First-principles data

NbNi2Zn3 [P4/mmm] / DFT-r2SCAN / lattice constant a: 2.822 Å / lattice constant c: 9.792 Å / density: 8.654 g/cm³ / mean distance to the nearest neighbour: 2.528 Å
tetragonal Eu2Rh2Al8SiGe3 [I4mm], at 4 GPa / DFT-PBEsol / lattice constant a: 5.823 Å / lattice constant c: 16.38 Å / density: 5.810 g/cm³ / mean distance to the nearest neighbour: 2.529 Å / shortest distance from Si to its first shell of neighbours: 2.347 Å / longest distance from Si to its first shell of neighbours: 2.547 Å
Pb2Cr3As2O2 [I-4m2], -3% biaxial strain in the (001) plane / DFT-PBEsol / lattice constant a: 3.797 Å / lattice constant c: 20.93 Å / density: 8.276 g/cm³ / mean distance to the nearest neighbour: 2.296 Å / shortest distance from Pb to its first shell of neighbours: 2.534 Å / longest distance from Pb to its first shell of neighbours: 3.021 Å
tetragonal Ba3Sc2Cr2As2O5 [I4/mmm] / DFT-PBEsol / lattice constant a: 4.112 Å / lattice constant c: 28.48 Å / density: 5.764 g/cm³ / mean distance to the nearest neighbour: 2.314 Å
Ti5Fe4Rh [P4/mmm] / DFT-r2SCAN (remark: doubtful) / lattice constant a: 2.997 Å / lattice constant c: 15.12 Å / density: 6.918 g/cm³ / mean distance to the nearest neighbour: 2.575 Å
Ru3Ni3Ge2Si2 [Cm], +0.5% biaxial strain in the (010) plane / DFT-r2SCAN / lattice constant a: 12.46 Å / lattice constant b: 3.819 Å / lattice constant c: 6.956 Å / density: 8.195 g/cm³ / mean distance to the nearest neighbour: 2.358 Å / shortest distance from Ru to its first shell of neighbours: 2.392 Å
MoSn2S2Se4 [P3m1] / r²SCAN+rVV10 / lattice constant a: 3.639 Å / lattice constant c: 18.27 Å / density: 5.655 g/cm³ / mean distance to the nearest neighbour: 2.599 Å / shortest distance from Sn to its first shell of neighbours: 2.572 Å / longest distance from Sn to its first shell of neighbours: 2.662 Å
MoRu2Al6 [Fmmm], +1% biaxial strain in the (001) plane / DFT-r2SCAN / lattice constant a: 4.529 Å / lattice constant b: 8.540 Å / lattice constant c: 13.38 Å / density: 5.903 g/cm³ / mean distance to the nearest neighbour: 2.577 Å / shortest distance from Mo to its first shell of neighbours: 2.631 Å
triclinic Ag4Zn2SnSiO8 [P1], -0.8% biaxial strain in the (100) plane / DFT-HSE06 / lattice constant a: 5.625 Å / lattice constant b: 5.634 Å / lattice constant c: 7.122 Å / density: 6.159 g/cm³ / mean distance to the nearest neighbour: 1.954 Å / shortest distance from Sn to its first shell of neighbours: 1.944 Å
triclinic C8H6I4 [P-1] / r²SCAN+D3(BJ) / lattice constant a: 4.445 Å / lattice constant b: 7.729 Å / lattice constant c: 9.275 Å / density: 3.342 g/cm³ / mean distance to the nearest neighbour: 1.390 Å / shortest distance from H to its first shell of neighbours: 1.083 Å
rhombohedral HgGa4As4S [R3m] / DFT-HSE06 / lattice constant a: 4.032 Å / lattice constant c: 49.84 Å / density: 5.759 g/cm³ / mean distance to the nearest neighbour: 2.436 Å / shortest distance from Hg to its first shell of neighbours: 2.554 Å / longest distance from Hg to its first shell of neighbours: 2.607 Å
Pd3Ni3Ag2AuIn6 [R3] / DFT-r2SCAN / lattice constant a: 7.567 Å / lattice constant c: 16.37 Å / density: 9.802 g/cm³ / mean distance to the nearest neighbour: 2.648 Å
CoFe [C2/m], -1.5% biaxial strain in the (001) plane / DFT-PBEsol / lattice constant a: 8.651 Å / lattice constant b: 2.389 Å / lattice constant c: 4.218 Å / density: 9.855 g/cm³ / mean distance to the nearest neighbour: 2.346 Å / shortest distance from Co to its first shell of neighbours: 2.346 Å [experimental value: unstrained CoFe (wairauite, Pm-3m): density 8.2 g/cm³]
Co3Ni [R-3m] / DFT-PBEsol / lattice constant a: 2.447 Å / lattice constant c: 24.05 Å / density: 9.404 g/cm³ / mean distance to the nearest neighbour: 2.444 Å / shortest distance from Co to its first shell of neighbours: 2.443 Å / longest distance from Co to its first shell of neighbours: 2.461 Å
C14H18Ag2Cl4N2 [C2/m], +3% biaxial strain in the (001) plane / HSE06+D3 / lattice constant a: 18.29 Å / lattice constant b: 7.006 Å / lattice constant c: 8.073 Å / density: 1.961 g/cm³ / mean distance to the nearest neighbour: 1.303 Å / shortest distance from N to its first shell of neighbours: 1.346 Å
Sn3Te4 [C2/m], at 4.5 GPa / DFT-r2SCAN / lattice constant a: 16.12 Å / lattice constant b: 4.094 Å / lattice constant c: 7.177 Å / density: 6.781 g/cm³ / mean distance to the nearest neighbour: 2.975 Å / mean distance from the Sn site to its first shell of neighbours: 3.247 Å
monoclinic Na6Si2O7 [P2/c], +2% biaxial strain in the (001) plane / DFT-r2SCAN / lattice constant a: 8.487 Å / lattice constant b: 5.332 Å / lattice constant c: 9.943 Å / density: 2.609 g/cm³ / mean distance to the nearest neighbour: 1.878 Å / shortest distance from Na to its first shell of neighbours: 2.200 Å
orthorhombic EuAu [Cmcm] / DFT-PBEsol / lattice constant a: 4.020 Å / lattice constant b: 11.10 Å / lattice constant c: 4.597 Å / density: 11.30 g/cm³ / mean distance to the nearest neighbour: 3.012 Å / shortest distance from Au to its first shell of neighbours: 2.922 Å
monoclinic VPd6Au2 [C2/m] / DFT-r2SCAN / lattice constant a: 8.798 Å / lattice constant b: 3.982 Å / lattice constant c: 8.310 Å / density: 13.01 g/cm³ / mean distance to the nearest neighbour: 2.736 Å / β of the conventional cell: 108.2 °
orthorhombic Mg2Pb3Se3S2 [Imm2], -0.75% uniaxial strain along [100] / DFT-HSE06 / lattice constant a: 4.020 Å / lattice constant b: 5.924 Å / lattice constant c: 20.86 Å / density: 6.493 g/cm³ / mean distance to the nearest neighbour: 2.767 Å / shortest distance from Pb to its first shell of neighbours: 2.830 Å
tetragonal Pb4CdS3Se2 [I4/mmm], -1.2% uniaxial strain along [001] / DFT-HSE06 / lattice constant a: 4.269 Å / lattice constant c: 29.28 Å / density: 7.439 g/cm³ / mean distance to the nearest neighbour: 2.746 Å / shortest distance from Se to its first shell of neighbours: 2.673 Å / longest distance from Se to its first shell of neighbours: 3.245 Å
tetragonal NpNi2Ge2 [P4/mmm], +1% uniaxial strain along [001] / DFT-PBEsol / lattice constant a: 3.954 Å / mean distance to the nearest neighbour: 2.477 Å / longest distance from Ni to its first shell of neighbours: 2.331 Å
triclinic C8H9NOS [P-1], at 3 GPa / HSE06+D3 / lattice constant a: 5.402 Å / lattice constant b: 7.823 Å / lattice constant c: 8.999 Å / density: 1.637 g/cm³ / mean distance to the nearest neighbour: 1.144 Å / shortest distance from S to its first shell of neighbours: 1.661 Å
In3GaTe4 [Pmmm], -1.6% uniaxial strain along [010] / DFT-r2SCAN / lattice constant a: 4.377 Å / lattice constant b: 6.044 Å / lattice constant c: 8.745 Å / density: 6.636 g/cm³ / mean distance to the nearest neighbour: 3.022 Å / shortest distance from Te to its first shell of neighbours: 3.022 Å
trigonal ordered In0.5Ga0.5P [P3m1] / DFT-r2SCAN / lattice constant a: 4.000 Å / lattice constant c: 6.620 Å / density: 4.461 g/cm³ / mean distance to the nearest neighbour: 2.413 Å
orthorhombic Cs2AuSb [Cmcm] / DFT-r2SCAN / lattice constant a: 11.73 Å / lattice constant b: 7.988 Å / lattice constant c: 7.291 Å / density: 5.684 g/cm³ / mean distance to the nearest neighbour: 3.176 Å
Sr2CrTaO6 [Fm-3m], no spin / DFT-r2SCAN / lattice constant a: 7.851 Å / density: 6.919 g/cm³ / mean distance to the nearest neighbour: 2.112 Å [experimental value: Sr2CrTaO6 (Fm-3m): a = 7.883 Å (295 K, neutron powder diffraction)]
orthorhombic CCl2F3I [Cmce], +1.2% uniaxial strain along [001] / r²SCAN+D3(BJ) / lattice constant a: 6.860 Å / lattice constant b: 7.988 Å / lattice constant c: 21.59 Å / density: 2.996 g/cm³ / mean distance to the nearest neighbour: 1.783 Å / shortest distance from F to its first shell of neighbours: 1.310 Å
triclinic Na4Li4HfTiO8 [P-1] / DFT-r2SCAN / lattice constant a: 5.638 Å / lattice constant b: 6.256 Å / lattice constant c: 6.260 Å / density: 3.857 g/cm³ / mean distance to the nearest neighbour: 2.014 Å / shortest distance from Ti to its first shell of neighbours: 1.949 Å
tetragonal Cd2Be3Te5 [I-4m2] / DFT-HSE06 / lattice constant a: 4.186 Å / lattice constant c: 30.90 Å / density: 5.460 g/cm³ / mean distance to the nearest neighbour: 2.543 Å
trigonal MgPbSnTe3 [P3m1], -3% uniaxial strain along [0001] / DFT-HSE06 / lattice constant a: 4.482 Å / lattice constant c: 10.57 Å / density: 6.619 g/cm³ / mean distance to the nearest neighbour: 3.088 Å / shortest distance from Pb to its first shell of neighbours: 3.203 Å / longest distance from Pb to its first shell of neighbours: 3.250 Å
hexagonal Cd2WNbN4 [P-6m2], at 10 GPa / DFT-r2SCAN / lattice constant a: 3.004 Å / lattice constant c: 11.49 Å / density: 10.31 g/cm³ / mean distance to the nearest neighbour: 2.188 Å / shortest distance from Nb to its first shell of neighbours: 2.140 Å / longest distance from Nb to its first shell of neighbours: 2.140 Å